DFT results

Pb4CdTe5 [I4/mmm, no. 139]; revTPSS; volume: 32.9 Å³ per atom
FeNi9Pd2 [P4/mmm, no. 123]; EAM (force field); volume: 11.7 Å³ per atom
Pt2NiZn [Pmmm, no. 47], NM calculation; DFT-r2SCAN; volume: 13.6 Å³ per atom
Ba2TlPCl2 [P-6m2, no. 187]; DFT-PBEsol; volume: 33.5 Å³ per atom
In2Al4As3P3 [P3m1, no. 156], -0.75% isotropic strain within the (0001) plane; DFT-r2SCAN; volume: 23.1 Å³ per atom
Pt5PbP [P4/mmm]; PET-OMat-S (machine-learned potential); volume: 16.8 Å³ per atom
AgBi2F8 [C2/m, no. 12], under an applied pressure of 20 GPa; DFT-r2SCAN; volume: 11.0 Å³ per atom
LaFe2Si2N [Cmmm, no. 65]; MACE-MPA-0 (machine-learned potential) (remark: not the ground state; doubtful); volume: 14.0 Å³ per atom
Nb7W6O30 [P3, no. 143]; MACE-MPA-0 (machine-learned potential); volume: 14.1 Å³ per atom
K2NaGeOF5 [I4mm, no. 107], +1.5% isotropic strain within the (110) plane; MACE-MPA-0+D3(BJ) (machine-learned potential); volume: 14.7 Å³ per atom
V10MnCuSi4 [I-42m, no. 121], under an applied pressure of 20 GPa; PET-MAD-S 1.6 (machine-learned potential); volume: 11.4 Å³ per atom
CaAgS2 [P4/mmm, no. 123]; DFT-r2SCAN; volume: 20.8 Å³ per atom
MgLuCu2 [Amm2, no. 38]; MACE-MPA-0 (machine-learned potential); volume: 18.6 Å³ per atom
Sc3SnO2 [P63/mmc, no. 194]; DFT-PBEsol; volume: 14.3 Å³ per atom
Co7Pd2 [P-62m, no. 189]; DFT-PBEsol; volume: 11.6 Å³ per atom
Al7PSb6 [I-4m2]; DFT-PBEsol; volume: 27.9 Å³ per atom
WRu2Ga [P4/mmm]; DFT-r2SCAN; volume: 14.1 Å³ per atom
Cr2MoVN4 [P-6m2, no. 187], -0.75% isotropic strain within the (0001) plane; DFT-r2SCAN; volume: 8.6 Å³ per atom
CuAgAl2Te4 [P1, no. 1], +1% isotropic strain within the (001) plane; DFT-HSE06; volume: 29.7 Å³ per atom
CsSrP [P4/nmm, no. 129]; mBEEF; volume: 39.7 Å³ per atom
rock salt cadmium(II) sulfide; MACE-MPA-0 (machine-learned potential); volume: 20.9 Å³ per atom; vs expt.: CdS (F-43m): volume 24.81 Å³/atom (diffraction)
Cu2Ag [P63/mmc, no. 194]; DFT-PBEsol; volume: 13.5 Å³ per atom
Ta7In [Cmmm, no. 65]; DFT-PBEsol; volume: 18.0 Å³ per atom
PbSi5Ge6 [P3m1, no. 156], under an applied pressure of 0.5 GPa; BEEF-vdW; volume: 23.5 Å³ per atom